{"compound": "Cd8STe7", "space_group": "Amm2, orthorhombic", "method": "DFT (r2SCAN)", "a-axis length [angstrom]": 9.162, "cell length b [angstrom]": 9.159, "lattice constant c [angstrom]": 12.91}
{"compound": "Sc4Ga3Ge", "space_group": "Pmm2, orthorhombic", "system": "Si incorporated on the Ga sublattice (site 1 of 3), 1 out of 12", "method": "DFT (r2SCAN)", "a-axis length [angstrom]": 3.820, "cell length b [angstrom]": 4.052, "lattice constant c [angstrom]": 10.12, "average distance from the impurity site to the 9 nearest atoms [angstrom]": 2.783, "atomic volume change ΔΩ/Ω_0 [%]": -0.551}
{"compound": "Sc4InGaON5", "space_group": "Cm, monoclinic", "system": "pair in the far arrangement", "method": "DFT (r2SCAN)", "a-axis length [angstrom]": 11.06, "cell length b [angstrom]": 6.299, "lattice constant c [angstrom]": 9.425, "minimum distance between the two oxygen atoms [angstrom]": 4.355}
{"compound": "Sn5Ge7", "space_group": "Cm", "system": "Si substituting for Ge (site 2 of 7), 7.14% Si", "method": "DFT (r2SCAN)", "a-axis length [angstrom]": 22.15, "cell length b [angstrom]": 4.259, "lattice constant c [angstrom]": 7.021, "average distance from the impurity site to the 4 nearest atoms [angstrom]": 2.525, "atomic volume change ΔΩ/Ω_0 [%]": -0.563}
{"compound": "TiPdGe", "space_group": "P31m", "method": "DFT (r2SCAN)", "a-axis length [angstrom]": 6.596, "lattice constant c [angstrom]": 3.721}
{"compound": "hexagonal WO3", "space_group": "P6/mmm", "method": "DFT-PBEsol", "a-axis length [angstrom]": 7.389, "lattice constant c [angstrom]": 3.800, "experiment": "a = 7.298, c = 3.899 Å (powder, diffraction)"}
{"compound": "CoNiAgCu", "space_group": "Pmm2", "method": "DFT (r2SCAN)", "a-axis length [angstrom]": 2.604, "cell length b [angstrom]": 4.375, "lattice constant c [angstrom]": 4.454}
{"compound": "M-type LuTaO4", "system": "P incorporated on the O sublattice (4-fold site), with 12.5% phosphorus", "method": "DFT (r2SCAN)", "a-axis length [angstrom]": 6.935, "cell length b [angstrom]": 10.88, "lattice constant c [angstrom]": 5.241, "mean dopant–nearest-neighbour distance [angstrom]": 2.211, "atomic volume change ΔΩ/Ω_0 [%]": 7.215}
{"compound": "AsS2", "space_group": "P21, monoclinic", "method": "r2SCAN+rVV10", "a-axis length [angstrom]": 7.160, "cell length b [angstrom]": 10.02, "lattice constant c [angstrom]": 7.919, "angle between the a and c axes of the conventional cell [degrees]": 106.2, "experiment": "a = 7.916, b = 9.937, c = 7.118 Å (on the paper's own axes)"}
{"compound": "zeta-Fe2N-type CV2", "method": "DFT (r2SCAN)", "a-axis length [angstrom]": 4.511, "cell length b [angstrom]": 5.736, "lattice constant c [angstrom]": 5.004, "ρ [g/cm3]": 5.843, "⟨d_NN⟩ [angstrom]": 2.001, "shortest interatomic distance [angstrom]": 2.001, "experiment": "a = 4.567, b = 5.744, c = 5.026 Å (diffraction, on the paper's own axes); CV2 (hexagonal close-packed, P63/mmc): density = 5.665 g/cm³"}
{"compound": "SnGe3Si", "space_group": "Cm, monoclinic", "system": "N incorporated on the Ge sublattice (site 1 of 6), 1 out of 18", "method": "DFT (r2SCAN)", "a-axis length [angstrom]": 13.29, "cell length b [angstrom]": 3.969, "lattice constant c [angstrom]": 10.09, "average distance from the impurity site to the 4 nearest atoms [angstrom]": 2.263, "atomic volume change ΔΩ/Ω_0 [%]": -3.583}
{"compound": "Na2TlInS4", "space_group": "P2/m, monoclinic", "system": "Hg incorporated on the Tl sublattice, 1 out of 4", "method": "DFT (r2SCAN)", "a-axis length [angstrom]": 6.772, "cell length b [angstrom]": 3.829, "lattice constant c [angstrom]": 7.045, "average distance from the impurity site to the 6 nearest atoms [angstrom]": 2.701, "atomic volume change ΔΩ/Ω_0 [%]": -0.189}
{"compound": "Zr2GaSb3", "space_group": "P-4m2, tetragonal", "system": "Ta incorporated on the Zr sublattice, 1 out of 8", "method": "DFT (r2SCAN)", "a-axis length [angstrom]": 3.916, "lattice constant c [angstrom]": 8.716, "average distance from the impurity site to the 9 nearest atoms [angstrom]": 2.945, "atomic volume change ΔΩ/Ω_0 [%]": -1.409}
{"compound": "NaFeSe2O8", "space_group": "C2/m, monoclinic", "method": "DFT (r2SCAN)", "a-axis length [angstrom]": 8.244, "cell length b [angstrom]": 5.466, "lattice constant c [angstrom]": 7.113, "experiment": "a = 8.231, b = 5.425, c = 7.176 Å (single crystal, single-crystal X-ray diffraction, on the paper's own axes)"}
{"compound": "Co2NiCuAl4", "space_group": "P4/mmm, tetragonal", "method": "DFT-PBEsol", "a-axis length [angstrom]": 5.751, "lattice constant c [angstrom]": 2.846}
{"compound": "chalcopyrite CuGaTe2", "system": "at a (001) biaxial strain of +2%", "method": "DFT-PBEsol", "a-axis length [angstrom]": 6.104, "lattice constant c [angstrom]": 11.67, "experiment": "unstrained CuGaTe2 (chalcopyrite, I-42d): a = 6.013, c = 11.92 Å"}